Simulation summary

DFT-PBEsol run on LaYRuCu intermetallic, slab model of the (110) surface, about 7 Å thick, with Ni for the outermost Cu finished: theoretical band gap = 0.0 eV
DFT-HSE06 run on gold indium antimonide AuInSb (space group F-43m, No. 216), (110) surface, 9.4 Å film finished: theoretical band gap = 0.0 eV
HISS run on TiCo (space group Pnma), (100) surface, 13.0 Å film finished: theoretical band gap = 0.0 eV; vs observed: bulk TiCo (Pm-3m): band gap 0 eV (a metal, no gap)
DFT-HSE06 run on Zr8N2O (space group C2/m, No. 12), (010) surface, 3.8 Å film finished: theoretical band gap = 0.0 eV
DFT-HSE06 run on MgZnGa intermetallic (space group P-6m2, No. 187), (11-20) surface, 10.8 Å film finished: theoretical band gap = 0.0 eV
HISS run on La2Rh2Zn intermetallic (space group C2/c, No. 15) finished: theoretical band gap = 0.0 eV
DFT-PBEsol run on ytterbium nickel phosphide YbNi4P2 (space group P42/mnm, No. 136), (001) surface, 3.5 Å film finished: theoretical band gap = 0.0 eV; vs observed: bulk YbNi4P2 (P42/mnm): band gap 0 eV (a metal, no gap)
DFT-PBEsol run on NaAuBr2 (space group R-3m) finished: theoretical band gap = 2.7 eV
r2SCAN+D3(BJ) run on ScLuS2Br2 (space group Pmm2, No. 25), 2D sheet, 2 layers finished: theoretical band gap = 2.5 eV
SCAN+rVV10 run on Rb2AgNbSe4 (space group Fddd), (100) surface, 4.5 Å film finished: theoretical band gap = 0.0 eV
rev-vdW-DF2 run on TlBeSbCl6 (space group P3, No. 143), 2D sheet, 1 layer finished: theoretical band gap = 2.8 eV
DFT-HSE06 run on WSO2 (space group Cmmm, No. 65) finished: theoretical band gap = 0.0 eV
BLYP run on beta-Co2As2O7 (space group C2/m) finished: theoretical band gap = 0.0 eV
DFT-r2SCAN run on BaCa2Zn2Ga2 intermetallic (space group R-3m, No. 166), (11-20) surface, 11.4 Å film finished: theoretical band gap = 0.0 eV
HISS run on V5Al4 intermetallic (space group I4/mmm, No. 139), (110) surface, 12.2 Å film finished: theoretical band gap = 0.0 eV
DFT (LDA) run on La2IrPd intermetallic (space group Fm-3m, No. 225), (110) surface, 10.1 Å film finished: theoretical band gap = 0.0 eV
vdW-DF2 run on lanthanum rhodium germanide LaRhGe, slab model of the (11-20) surface, about 8 Å thick (on the ordered crystal's own axes), with Pb for the outermost Ge finished: theoretical band gap = 0.0 eV
DFT (LDA) run on Sc3Ni2Ga intermetallic (space group P4/mmm, No. 123) finished: theoretical band gap = 0.0 eV
optB88-vdW run on BaAgZn2 intermetallic (space group R-3m, No. 166), (11-20) surface, 4.5 Å film finished: theoretical band gap = 0.0 eV
DFT-r2SCAN run on Co2Pt2Ni3 intermetallic (space group I4/mmm, No. 139) finished: theoretical band gap = 0.0 eV
r2SCAN+rVV10 run on CrRh2 intermetallic (space group P63/mmc, No. 194), (0001) surface, 12.7 Å film finished: theoretical band gap = 0.0 eV
DFT-HSE06 run on lanthanum rhodium aluminum germanide La2RhAl4Ge2 (space group I4/mmm, No. 139) finished: theoretical band gap = 0.0 eV
HISS run on lanthanum nickel germanide LaNiGe3 (space group I4mm, No. 107), (100) surface, 4.4 Å film finished: theoretical band gap = 0.0 eV
r2SCAN+D3(BJ)-ATM run on CuBO2 (space group I-42d, No. 122), (110) surface, 15.2 Å film finished: theoretical band gap = 1.3 eV